GGA-PBE run on MgCd3S2Te2 in P3m1, no. 156 finished: elastic constant C33 = 71.98 GPa, elastic constant C44 = 12.82 GPa, ν (Hill average) = 0.341, longitudinal acoustic velocity (polycrystalline average) = 3.630 km/s, speed of sound (shear waves, polycrystal) = 1.782 km/s, Debye characteristic temperature from elastic data = 191.5 K
rVV10 run on TaMoS2Te2 in P3m1 finished: elastic constant C33 = 59.32 GPa, elastic constant C44 = 11.42 GPa
GGA-PBEsol run on LiYS2 in R-3m, no. 166, lattice parameters set to LiScS2 values finished: elastic constant C33 = 126.5 GPa, elastic constant C44 = 44.39 GPa, ν (Hill average) = 0.270, longitudinal acoustic velocity (polycrystalline average) = 6.282 km/s, speed of sound (shear waves, polycrystal) = 3.527 km/s, Debye characteristic temperature from elastic data = 451.9 K
GGA-PBEsol run on CdZnTe2 in P-4m2, no. 115 finished: elastic constant C33 = 63.06 GPa, elastic constant C44 = 25.10 GPa, ν (Hill average) = 0.323, longitudinal acoustic velocity (polycrystalline average) = 3.481 km/s, speed of sound (shear waves, polycrystal) = 1.779 km/s, Debye characteristic temperature from elastic data = 189.5 K
rVV10 run on 6H-PbI2 finished: elastic constant C33 = 24.02 GPa, elastic constant C44 = 8.93 GPa, ν (Hill average) = 0.307; vs expt.: PbI2 (CdI2 type, P-3m1): Poisson's ratio 0.313 (298 K, Hill average of single-crystal elastic constants, Brillouin scattering)
r²SCAN run on Pb2GaSbO6 in P4/mmm, no. 123 finished: elastic constant C33 = 253.3 GPa, elastic constant C44 = 92.42 GPa, ν (Hill average) = 0.263, longitudinal acoustic velocity (polycrystalline average) = 5.656 km/s, speed of sound (shear waves, polycrystal) = 3.207 km/s, Debye characteristic temperature from elastic data = 457.1 K
GGA-PBE run on In2GaAlO6 in R3, no. 146 finished: elastic constant C33 = 276.3 GPa, elastic constant C44 = 67.56 GPa, hole effective mass m_h* harmonically averaged over directions = 1.925 m_e
GGA-PBEsol run on Na2ClBr in R-3m, no. 166, lattice parameters set to Ag2ClBr values finished: elastic constant C33 = 50.22 GPa, elastic constant C44 = 26.66 GPa, ν (Hill average) = 0.299, longitudinal acoustic velocity (polycrystalline average) = 4.426 km/s, speed of sound (shear waves, polycrystal) = 2.370 km/s, Debye characteristic temperature from elastic data = 282.5 K
GGA-PBE run on GeSi5C6 in P3m1, no. 156 finished: elastic constant C33 = 510.8 GPa, elastic constant C44 = 152.7 GPa
GGA-PBEsol run on Li3As in P6_3/mmc, no. 194 finished: elastic constant C33 = 93.67 GPa, elastic constant C44 = 21.67 GPa
r²SCAN run on β-Sn3N4 finished: elastic constant C33 = 274.2 GPa, elastic constant C44 = 35.81 GPa, ν (Hill average) = 0.362, H_V (empirical estimate) = 5.792 GPa, longitudinal acoustic velocity (polycrystalline average) = 5.489 km/s, speed of sound (shear waves, polycrystal) = 2.556 km/s; vs expt.: Sn3N4 (Fd-3m): nanoindentation hardness 13 GPa (polycrystal, load 0.003 N, nanoindentation)
DFT-LDA run on Sc2SeTe2 in R-3m, no. 166 finished: elastic constant C33 = 66.06 GPa, elastic constant C44 = 22.58 GPa, ν (Hill average) = 0.221
GGA-PBEsol run on BaCdF4 in R-3m finished: elastic constant C33 = 120.8 GPa, elastic constant C44 = 30.31 GPa
GGA-PBE run on GeSi5 in P3m1, no. 156 finished: elastic constant C33 = 181.5 GPa, elastic constant C44 = 55.56 GPa, ν (Hill average) = 0.207, H_V (empirical estimate) = 9.252 GPa, longitudinal acoustic velocity (polycrystalline average) = 7.672 km/s, speed of sound (shear waves, polycrystal) = 4.663 km/s
rVV10 run on PbBr2 in P3m1 finished: elastic constant C33 = 21.33 GPa, elastic constant C44 = 8.93 GPa, ν (Hill average) = 0.323
GGA-PBEsol run on InGaAlAs3 in P3m1, no. 156 finished: elastic constant C33 = 130.4 GPa, elastic constant C44 = 30.83 GPa, ν (Hill average) = 0.270, H_V (empirical estimate) = 5.297 GPa, longitudinal acoustic velocity (polycrystalline average) = 4.761 km/s, speed of sound (shear waves, polycrystal) = 2.671 km/s
GGA-PBE run on α-Ti finished: elastic constant C33 = 187.1 GPa, elastic constant C44 = 43.31 GPa; vs expt.: C33 181 GPa (α (hcp), single crystal, 298 K), C44 47 GPa (hcp alpha, single crystal, ultrasonic)
GGA-PBE run on Cs6OI4 in R-3c finished: elastic constant C33 = 19.03 GPa, elastic constant C44 = 4.81 GPa, ν (Hill average) = 0.248, longitudinal acoustic velocity (polycrystalline average) = 1.967 km/s, speed of sound (shear waves, polycrystal) = 1.138 km/s, Debye characteristic temperature from elastic data = 99.66 K
DFT-LDA run on 2H-SnS2 finished: elastic constant C33 = 39.19 GPa, elastic constant C44 = 16.15 GPa, ν (Hill average) = 0.250; vs expt.: C33 39 GPa (2H (also labelled 1T), trigonal berndtite, single crystal, 295 K, rho*v_L^2 from time-domain Brillouin scattering velocity)
PBE+D3(BJ) run on Mg2PBr in R3m, no. 160, lattice parameters set to Mg2AsBr values finished: elastic constant C33 = 28.48 GPa, elastic constant C44 = 9.27 GPa, ν (Hill average) = 0.291, longitudinal acoustic velocity (polycrystalline average) = 4.114 km/s, speed of sound (shear waves, polycrystal) = 2.235 km/s, Debye characteristic temperature from elastic data = 244.7 K
DFT-LDA run on BN in P-6m2, no. 187 finished: elastic constant C33 = 29.33 GPa, elastic constant C44 = 6.00 GPa, ν (Hill average) = 0.222; vs expt.: BN (cubic, F-43m): Poisson's ratio 0.121 (298 K, isotropic aggregate average from single-crystal elastic constants)
LAK run on BeTeO4 in I-4, no. 82 finished: elastic constant C33 = 49.04 GPa, elastic constant C44 = 19.06 GPa, ν (Hill average) = 0.205, longitudinal acoustic velocity (polycrystalline average) = 3.643 km/s, speed of sound (shear waves, polycrystal) = 2.220 km/s, Debye characteristic temperature from elastic data = 296.8 K
GGA-PBEsol run on TaRuN in P4/nmm, no. 129 finished: elastic constant C33 = 466.1 GPa, elastic constant C44 = 144.6 GPa, intraband plasma frequency ω_p (isotropic average) = 5.339 eV, ω_p (basal plane) = 6.307 eV, Drude plasma energy ħω_p along the c axis = 2.441 eV, orientation-averaged ρλ product = 8.676 10⁻¹⁶ Ω m²
DFT-LDA run on Zn2SeTe in P3m1, no. 156 finished: elastic constant C33 = 122.0 GPa, elastic constant C44 = 22.12 GPa, ν (Hill average) = 0.311, longitudinal acoustic velocity (polycrystalline average) = 4.134 km/s, speed of sound (shear waves, polycrystal) = 2.167 km/s, Debye characteristic temperature from elastic data = 249.3 K